Computed values

Q: What does DFT-r2SCAN give for the (100) surface of La2Zn2In [P4/mbm] (10.8 Å film)?
A: The surface energy is 1.0 J/m2.

Q: What does DFT-HSE06 give for the (110) surface of Fe2Al [I41/amd] (6.3 Å film)?
A: The magnetic moment is 1.9 μB/atom.

Q: What does PET-OMat-S+D3(BJ) (machine-learned potential) give for Au4ZnCdSi2Se8 [Pm]?
A: The bulk modulus is 38 GPa.

Task: estimate the SevenNet-0 (machine-learned potential) result for LiLuRhSb [No. 44].
Answer: shear modulus (Hill average) 20.86 GPa, Young's modulus (Hill average) 58.98 GPa, elastic constant C11 162.8 GPa, elastic constant C12 68.68 GPa, elastic constant C13 110.4 GPa and elastic constant C33 121.1 GPa

Task: estimate the MS-B86bl result for CaRuRhAs2(100) surface [No. 119] (4.1 Å film) (remark: doubtful: it includes the strain energy of another functional's geometry).
Answer: surface energy 1.2 J/m2

Task: estimate the DFT-PBEsol result for neutral vanadium on the Cu site in V3Cu [No. 223] (32-atom cell, V-rich).
Answer: formation energy -0.4 eV

Task: estimate the DFT-PBEsol result for Sb substituting for Pd in PdTe2 [P-3m1] (1 in 9) (remark: doubtful).
Answer: substitution energy 1.3 eV

Task: estimate the DFT-r2SCAN result for Sc replacing Ba (ScBa) in cubic perovskite barium stannate (25% Sc) (remark: doubtful: the result may have an error that comes from the set-up or the analysis).
Answer: mean distance from the doped site to its 12 nearest neighbours 2.681 Å

Task: estimate the DFT-r2SCAN result for Ti2RhGa3 [No. 194].
Answer: lattice constant a 4.301 Å and lattice constant c 11.41 Å

Task: estimate the r2SCAN+D3(BJ) result for a two-dimensional (2D) nanosheet of Bi2Sb4S3Te6 [No. 8] (1 layer).
Answer: formation energy -0.2 eV/atom

Task: estimate the OFR2 result for Ca6VO8 [No. 139] (remark: doubtful: the average over energy may be far from the value at the Fermi level itself, and can even change the other way).
Answer: density of states within about 0.4 eV of the Fermi level 0.269 states/eV per atom

Task: estimate the DFT-HSE06 result for the neutral H interstitial (H_i) in YbSi3 [No. 139] (64-atom cell).
Answer: density of states within about 0.4 eV of the Fermi level 0.297 states/eV per atom

Task: estimate the DFT (LDA) result for Sn replacing Al (SnAl) in CoNiCuAl [No. 216] (1 in 8).
Answer: density of states within about 0.4 eV of the Fermi level 0.851 states/eV per atom

Q: What does SevenNet-l3i5 (machine-learned potential) give for the (10-11) surface of corundum-type V2O3 [R-3c] (7.9 Å film)?
A: The surface energy is 1.7 J/m2.

Task: estimate the DFT-PBEsol result for the (10-10) surface of Hf2TlC [P63/mmc] (14.3 Å film).
Answer: density of states within about 0.2 eV of the Fermi level 0.489 states/eV per atom

Q: What does DFT-HSE06 give for C substituting for N (site 2 of 2) in Hf4InN3 [P63/mmc] (1 in 18)?
A: The density of states within about 0.4 eV of the Fermi level is 0.184 states/eV per atom.

Task: estimate the r2SCAN+rVV10 result for neutral Au on the Sb site (AuSb) in full-Heusler Ba2AuSb (32-atom cell) (remark: doubtful).
Answer: net spin moment of the cell 2 μB

Q: What does DFT-PBEsol give for NdNi2B2C [I4/mmm]?
A: The lattice constant a is 3.588 Å and the lattice constant c is 10.11 Å.
In the lab, it shows a = 3.678 Å (neutron powder diffraction).

Task: estimate the WC result for As replacing Si (AsSi) (site 1 of 3) in NbTi5Si6 [No. 71] (1 in 12).
Answer: density of states within about 0.4 eV of the Fermi level 0.618 states/eV per atom

Q: What does DFT-HSE06 give for a (10-10)-cut slab of K2AlF6 (about 10 Å thick (on the ordered crystal's own axes), with Cs for the outermost K)?
A: The density of states within about 0.2 eV of the Fermi level is 0.574 states/eV per atom.

Q: What does r2SCAN+rVV10 give for C replacing N (CN) (next to 3 Mo and 3 W) in WMo2CrN4 [No. 187] (1 in 16)?
A: The substitution energy is 0.6 eV.

Task: estimate the DFT-r2SCAN result for Ti2RhSi2(001) surface [No. 12] (7.9 Å film).
Answer: density of states within about 0.2 eV of the Fermi level 0.916 states/eV per atom

Task: estimate the r2SCAN+rVV10 result for neutral interstitial Pt (Pt_i) in Sn2Pt3S3Se7 [No. 156] (45-atom cell, from the pure elements) (remark: doubtful: the cells may differ in a second way, such as a distortion that only some of them made, so their differences needn't come from the stated change).
Answer: formation energy 1.1 eV

Task: estimate the HSE12s result for BaCu2Si(11-20) surface [No. 194] (10.3 Å film).
Answer: theoretical band gap 0.0 eV